Calculated properties

WC run on NbRhSi (space group F-43m) finished: volume = 16.8 Å³ per atom; vs experimental value: NbRhSi (Pnma): volume 14.48 Å³/atom (diffraction)
vdW-DF3-opt2 run on As6BGa3In2 (space group Pmm2) finished: volume = 23.3 Å³ per atom
hybrid DFT (HSE06) run on MoV (space group P4/mmm), 3 + 3 superlattice finished: volume = 14.2 Å³ per atom
WC run on BaLi2Se2 (space group I4/mmm) finished: volume = 22.6 Å³ per atom
DFT-PBEsol run on AlIn3N3P (space group P3m1) finished: volume = 16.2 Å³ per atom
r²SCAN+rVV10 run on Cu4Nb (space group I4/m) finished: volume = 12.7 Å³ per atom
DFT (r2SCAN) run on MoRuTiV (space group F-43m) finished: volume = 14.3 Å³ per atom
PET-OMat-S (machine-learned potential) run on GaInPSb (space group P2_1/m) finished: volume = 24.0 Å³ per atom
hybrid DFT (HSE06) run on NiAs-type PtSn (space group P6_3/mmc), +1.5% biaxial strain in the (0001) plane finished: volume = 20.6 Å³ per atom; vs experimental value: unstrained PtSn (P63/mmc): volume 19.91 Å³/atom (diffraction)
DFT (r2SCAN) run on Ge2Hf6Ni (space group P-62m), -0.5% uniaxial strain along [0001] finished: volume = 18.9 Å³ per atom
GFN1-xTB (tight binding) run on Si3C (space group Imm2), -4.5% biaxial strain in the (001) plane finished: volume = 15.4 Å³ per atom
WC run on ilmenite-type ZnSnO3 (space group R-3), +3.6% uniaxial strain along [0001] finished: volume = 11.8 Å³ per atom
r²SCAN+rVV10 run on stannous oxide (SnO) (space group Pca2_1), at 2 GPa finished: volume = 17.6 Å³ per atom; vs experimental value: SnO (P4/nmm) at ambient pressure: volume 17.48 Å³/atom (diffraction)
DFT-PBEsol run on Ti2AlC (space group R-3m) finished: volume = 13.7 Å³ per atom
DFT-PBEsol run on Ge2Pt6Si (space group P-62m) finished: volume = 14.9 Å³ per atom
hybrid DFT (HSE06) run on IrPt (space group Pmmn) finished: volume = 14.5 Å³ per atom